Computed values

DFT-PBEsol predicts that W2CSi [P-6m2] has a lattice constant a of 2.970 Å, a lattice constant c of 6.500 Å, a density of 13.64 g/cm³ and a mean distance to the nearest neighbour of 2.288 Å.
DFT-PBEsol gives cubic perovskite RbZnF3 [Pm-3m] (on the lattice of KZnF3) a mean distance to the nearest neighbour of 2.191 Å and a mean distance from the Rb site to its 12 nearest neighbours of 2.862 Å.
DFT (r2SCAN) predicts that TiNbCN [P4/mmm] has a volume of 10.4 Å³/atom.
DFT (r2SCAN) predicts that L12 MgAg3 ((001) biaxial strain, ε = -0.8%) has a volume of 17.4 Å³/atom. When unstrained MgAg3 (Pm-3m) is measured, the volume is 17.34 Å³/atom (diffraction).